First-principles data

zinc-blende InSb [F-43m] | DFT-r2SCAN | calculated electronic band gap: 0.0 eV; vs expt.: band gap = 0.16 eV
CuSO4 [C2/c, no. 15] | DFT-r2SCAN | calculated electronic band gap: 1.3 eV
Li3ClI2 [Imm2] | DFT-PBEsol | calculated electronic band gap: 4.1 eV
Mg2Ti2Ir2InAl [P-4m2], -1% biaxial strain in the (001) plane | HSEsol | calculated electronic band gap: 1.2 eV
NiVO4 [Imma, no. 74], +2.4% isotropic strain within the (001) plane | DFT-r2SCAN (remark: doubtful: the gap is so narrow that the bands may be crossed or inverted) | calculated electronic band gap: 0.1 eV
WRu5Al4 [P4/mmm, no. 123] | HSEsol | calculated electronic band gap: 0.0 eV
RuCoNi2 [Imm2], -1.5% uniaxial strain along [001] | PBEsol+DMFT | calculated electronic band gap: 0.0 eV
Li3SeH [Pm-3m, no. 221] | DD-RSH-CAM | calculated electronic band gap: 5.1 eV
InAlWO6 [P-31c, no. 163] | PBE0 | calculated electronic band gap: 4.8 eV
YPt2Ge2 [I4/mmm, no. 139] | DFT-HSE06 | calculated electronic band gap: 0.0 eV
Ti2TaNbCo4Al4 [Cm, no. 8] | vdW-DF-C09 | calculated electronic band gap: 0.0 eV
Sr4In2P [I4_1/amd, no. 141] | SOGGA | calculated electronic band gap: 0.0 eV
LuSe2 [Pmmn, no. 59], [100] axis strained by +3%, remaining dimensions unchanged | BEEF-vdW (remark: doubtful: so small a gap may close between the k-points) | calculated electronic band gap: 0.1 eV
UCu2Ge2 [P4/nmm] | HSE12s | calculated electronic band gap: 0.0 eV; vs expt.: UCu2Ge2 (ThCr2Si2 type, I4/mmm): band gap = 0 eV (a metal, no gap)
CaYPd4Si2P2 [P4mm, no. 99], under uniaxial strain of +3% in the [110] direction | HSE12 | calculated electronic band gap: 0.0 eV
Ti2Ag [Fmmm] | optB86b-vdW | calculated electronic band gap: 0.0 eV
Au7Ni2 [P-31m, no. 162] | HSEsol+SOC | calculated electronic band gap: 0.0 eV
CdInGaGeN4 [I-4, no. 82] | DFT-PBEsol | calculated electronic band gap: 0.6 eV
K3SF [Pm-3m, no. 221] | GW (G0W0 from LDA) | calculated electronic band gap: 4.3 eV
Rh | r2SCAN-L | calculated electronic band gap: 0.0 eV; vs expt.: band gap = 0 eV (a metal, no gap)
Ge5Te6 [R-3m, no. 166], (0001) plane strained biaxially by +2%, remaining dimensions unchanged | r2SCAN+rVV10 | calculated electronic band gap: 0.0 eV
Pb4Cd2O4BrCl3 [P1, no. 1] | DFT-HSE06 | calculated electronic band gap: 3.3 eV
Hf3B2N [P-3m1, no. 164], under uniaxial strain of -2.4% in the [0001] direction | rev-vdW-DF2 | calculated electronic band gap: 0.0 eV
La2S2HF [P-6m2, no. 187] | DFT-HSE06 | calculated electronic band gap: 2.9 eV